Calculated properties

Task: estimate the PBE+D3(BJ) result for the (11-20) surface of CdHgZnTe3 [P3m1] (4.5 Å film).
Answer: theoretical minimum vertical band gap 2.119 eV

Task: estimate the revPBE result for the (010) surface plane of cesium lead bromide [Pnma, orthorhombic] (9.0 Å film).
Answer: theoretical minimum vertical band gap 3.185 eV

Q: What does HSE06@PBE give for a nanosheet of InGaSe2 [P63mc, hexagonal] (4 layers)?
A: The theoretical minimum vertical band gap is 1.202 eV.

Q: What does PBE+D3 give for the (100) surface plane of Te5Se [P2, monoclinic] (11.6 Å film)?
A: The theoretical minimum vertical band gap is 0.464 eV.

Task: estimate the BLYP result for WSTe [R3m, rhombohedral].
Answer: theoretical minimum vertical band gap 1.635 eV

Task: estimate the HSE06@PBE result for a nanosheet of brucite (MgH2O2) (5 layers).
Answer: theoretical minimum vertical band gap 5.017 eV

Q: What does PBEsol give for the (010) surface plane of In3P2Sb [Imm2, orthorhombic] (12.9 Å film)?
A: The theoretical minimum vertical band gap is 0.453 eV.

Experimentally, bulk PbSe (rocksalt, Fm-3m) has a smallest direct gap of 0.29 eV (300 K).
Q: What does HSE06@PBE give for a nanosheet of lead selenide [Cmcm, orthorhombic] (3 layers)?
A: The theoretical minimum vertical band gap is 1.431 eV.

Q: What does PBE0@PBE give for the (100) surface of PbSnSe2 [P4/nmm] (8.7 Å film)?
A: The theoretical minimum vertical band gap is 1.965 eV.

Measurements on bulk Cu2O (cuprite, Pn-3m) find a band gap of 2.1 eV.
Q: What does GLLB-SC give for the (111) surface plane of cuprite (cuprous oxide) (9.9 Å film)?
A: The theoretical minimum vertical band gap is 1.196 eV.

Experiment gives bulk KO3Cl (P21/m) a band gap of 8.0 eV (reflection and photoemission yield spectra).
Q: What does PBEsol give for the (11-20) surface plane of high-pressure rhombohedral KO3Cl (8.6 Å film)?
A: The theoretical minimum vertical band gap is 5.302 eV.

Task: estimate the LDA result for a (101) film of TiO2 (about 10 Å thick, with Se for the outermost O).
Answer: theoretical minimum vertical band gap 0.898 eV

Q: What does LDA give for the (100) surface plane of Ga2AlP3 [Imm2, orthorhombic] (3.9 Å film)?
A: The theoretical minimum vertical band gap is 2.048 eV.

Q: What does HSEsol give for the (110) surface plane of thorite (thorium silicate) (12.6 Å film)?
A: The theoretical minimum vertical band gap is 5.833 eV.

In experiments on bulk CuCl (F-43m), the band gap is 3.4 eV.
Q: What does PBE give for the (110) surface plane of zinc-blende copper(I) chloride (17.3 Å film) (remark: doubtful: the cells may differ in a second way, such as a distortion that only some of them made, so their differences needn't come from the stated change)?
A: The theoretical minimum vertical band gap is 1.570 eV.

Task: estimate the HSE06@PBE result for the (100) surface of Ga4AlP5 [Imm2] (3.9 Å film).
Answer: theoretical minimum vertical band gap 2.748 eV